Computed values

Formula & Space group & System & Functional & Remark & Result & experimental value \\
\hline
ZrTiNbN$_{3}$ & I4mm & - & PET-OMat-S (machine-learned potential) & - & formation energy per atom -1.48 eV atom⁻¹ & - \\
ScGe$_{2}$SbTe$_{5}$ & P3m1 & (0001) plane strained biaxially by +3%, remaining dimensions unchanged & rev-vdW-DF2 & - & reciprocal of the direction-averaged inverse hole effective mass 0.213 m_0; strain energy per atom 15.13 meV/atom; ⟨σ$_{∥}$⟩ (tension positive) 2.638 GPa & - \\
NaCl-type KI & - & - & optB88-vdW & - & reciprocal of the direction-averaged inverse hole effective mass 0.956 m_0 & - \\
cryolite-type Na$_{3}$ScCl$_{6}$ & - & under biaxial strain of -1.6% in the (001) plane & PET-OMAD-S (machine-learned potential) & - & volume 22.9 A^3/atom & - \\
BiI$_{3}$ & C2/m & - & PBE+D3(BJ) & - & static dielectric constant 12.7 & BiI3 (R-3): static permittivity 54 (in the basal plane) \\
Co3NiGe4 & R3 & -0.8% biaxial strain in the (0001) plane & DFT-PBEsol & doubtful: the k-mesh, or the interpolation on it, may be too coarse & electronic density of states near the Fermi level (within about 0.2 eV) 0.437 states/eV per atom & - \\
Co$_{4}$NiIrCu$_{2}$ & P2/m & - & DFT-PBEsol & - & total magnetic moment per atom 0.93 μB per atom & - \\
TiO2(B) & C2/m & +1.2% uniaxial strain along [001] & GFN1-xTB (tight binding) & doubtful & reciprocal of the direction-averaged inverse hole effective mass 2.897 m_0 & unstrained TiO2 (anatase, I41/amd): hole mass 0.8 m_e (298 K) \\
wurtzite BAs & P6$_{3}$mc & - & HSE06@PBE & - & calculated lowest direct bandgap 2.855 eV & BAs (zinc blende, F-43m): smallest direct gap 4.12 eV (300 K, spectroscopic ellipsometry) \\
SnGeRhVTe$_{6}$ & - & two-dimensional crystal, in-plane strain: +4.8%, biaxial & DFT-r2SCAN & - & total magnetic moment per atom 0.20 μB per atom & - \\
TiVGe$_{4}$ & F222 & under biaxial strain of -2.4% in the (001) plane & RPBE & - & electronic density of states near the Fermi level (within about 0.2 eV) 0.378 states/eV per atom & - \\
CrN & I4/mmm & +2.4% biaxial strain in the (001) plane, other dimensions held & MACE-MPA-0 (machine-learned potential) & - & strain energy per atom 9.120 meV/atom; ⟨σ$_{∥}$⟩ (tension positive) 6.395 GPa & - \\